First-principles data

Calculations on a (001)-oriented monoclinic TiGeSi surface [C2/c] (10.9 Å film) with r2SCAN yield a DOS near EF (about ±0.2 eV) of 0.623 states/eV per atom.
Calculations on monoclinic Li4Nb3Mn3Te2O16 [Cm] with r2SCAN (remark: not the ground state) yield a lattice constant a of 10.96 Å, a cell length b of 6.024 Å and a c-axis length of 10.47 Å.
With MACE-MPA-0 (machine-learned potential), we obtain for the (11-20) surface of Ba2PCl [R-3m] (4.6 Å film) an E_surf of 0.47 J/m2.
Calculations on tetragonal intermetallic Ag2NiSn [P4/nmm] with SevenNet-l3i5 (machine-learned potential) (remark: doubtful: it relaxed to a cell whose proportions differ from the given one's by over 8%) yield an elastic stiffness c44 of 3.49 GPa and a Poisson's ratio (Voigt–Reuss–Hill average) of 0.450.
Calculations on Pb at the Ta position (Pb_{Ta}) in trigonal tantalum niobium carbide (TaNbC) [P3m1] (16.7% Pb) with LAK yield a DOS near EF (about ±0.4 eV) of 0.280 states/eV per atom.
Calculations on ZrMoTe8 [P422] with PET-OMAD-S (machine-learned potential) yield a lowest zone-centre optic mode frequency (negative when imaginary) of 62.14 1/cm.
With PBEsol, we obtain for tetragonal intermetallic Co2PtNi9 [P4/mmm] a DOS near EF (about ±0.4 eV) of 1.407 states/eV per atom, an electron spin polarization in an energy window around EF of -68.50 % and a highest spin magnetic moment among all atomic sites of 1.867 Bohr magnetons.
Calculations on monoclinic zinc aluminum tin oxide (Zn3Al2SnO8) [Cm] with PBE0 yield a theoretical max. energy gap near EF of 4.290 eV and a theoretical gap between the highest occupied and lowest unoccupied levels of 4.290 eV.
With LDA, we obtain for a (001)-oriented m-zirconium(IV) oxide surface (7.8 Å film) an ionization potential of 7.53 eV.
Calculations on monoclinic ordered Mg5Al0.5In1.5 [Cm] with PBE yield a cell volume per atom of 22.9 Å³/atom.
With MACE-MPA-0 (machine-learned potential), we obtain for S substituting for N in Hf3CN2 [P-3m1] (1 in 8) a ΔE_sub of 2.16 eV.
With r2SCAN, we obtain for the neutral K vacancy (V_{K}) in tetragonal potassium lanthanum titanium oxide (KLaTi2O6) [P4/mmm] (40-atom cell, from the pure elements) (remark: doubtful: it includes the strain energy of another functional's geometry) an E_form of 4.52 eV.
Calculations on As at the O position (As_{O}) (next to 1 Si and 2 Ti) in orthorhombic titanium orthosilicate [Pmn21] (12.5% As) with HSE06 yield a M_tot per cell of 1 Bohr magnetons and a highest spin magnetic moment among all atomic sites of 0.322 Bohr magnetons.
Experimentally, BaCd2P2 (P-3m1) has a band gap of 1.46 eV (powder, photoluminescence). Calculations on BaCd2P2 [P-3m1] with PBE+D4 yield a theoretical smallest direct gap of 0.665 eV.
With PBEsol, we obtain for the (100) surface of tetragonal cesium manganese phosphide (CsMnP) [P4/nmm] (7.6 Å film) an E_surf of 0.58 J/m2.
In experiments on CaZn2Sb2 (P-3m1), a = 4.441 Å. With PBEsol, we obtain for trigonal calcium zinc antimonide (CaZn2Sb2) [P-3m1] a lattice constant a of 4.407 Å, a c-axis length of 7.339 Å, a density ρ of 5.574 g/cc, a mean NN distance of 2.770 Å and a shortest interatomic distance of 2.670 Å.
With PBEsol, we obtain for a (110)-oriented zincblende Si0.5Ge0.5 surface (5.9 Å film, hydrogen-capped) an ionization potential of 4.69 eV.
With PET-MAD-S 1.6 (machine-learned potential), we obtain for orthorhombic ordered PdSn0.5Ge0.5 [Pmn21] a Hill shear modulus of 33.44 GPa, an E_VRH of 90.97 GPa, a Poisson's ratio (Voigt–Reuss–Hill average) of 0.360, a vL (polycrystal) of 4.032 km s⁻¹, a polycrystalline shear wave velocity of 1.884 km s⁻¹ and an elastic Debye temperature θD of 241.8 K.
Calculations on the neutral Cu vacancy (V_{Cu}) (10-fold site) in monoclinic intermetallic Ir2AgCu2Al5 [Cm] (30-atom cell) with PBE yield a DOS near EF (about ±0.4 eV) of 0.376 states/eV per atom.
With LDA, we obtain for a neutral Ga-on-In antisite (site 2 of 3) in In3Ga4As7 [Cm] (42-atom cell) a theoretical gap between the highest occupied and lowest unoccupied levels of 0.000 eV.
With r2SCAN+D3(BJ), we obtain for Mg at the In position (Mg_{In}) (next to 1 In and 3 S) in trigonal In2Ga2STe3 [P3m1] (25% Mg) a doped-site bond distance d_avg, averaged over the 4 nearest neighbours of 2.551 Å and a relative change in mean atomic volume of -1.626 %.
Calculations on tetragonal copper indium selenide (CuIn5Se8) [I-4m2] with PBEsol yield a DOS near EF (about ±0.4 eV) of 0.270 states/eV per atom.
Calculations on a (010)-oriented baddeleyite-type hafnium(IV) oxide surface (5.2 Å film) with PBE yield an E_surf of 2.33 J/m2.
Calculations on tetragonal barium aluminum telluride (BaAl2Te4) [I422] with r2SCAN (remark: doubtful: it includes the strain energy of another functional's geometry) yield a formation energy from the elements of -1.06 eV atom⁻¹.